First-principles data

In experiments on NaYbO2 (R-3m), the band gap is 4.5 eV (optical absorption). Within HSE, NaYbO2 (R-3m) (remark: doubtful: two programs disagree under PBEsol; 4f levels left out) is found to have a calculated electronic band gap of 5.88 eV.
Within HSEsol, ZrTaV6 (Amm2) is found to have a calculated electronic band gap of 0.00 eV.
NaLaAg2Cl6 (R3) (at 6 GPa) was studied in r²SCAN+rVV10, where its calculated electronic band gap equals 3.23 eV.
Y2ScInN4 (Pmmm) was studied in evGW0@r²SCAN, where its calculated electronic band gap equals 1.48 eV.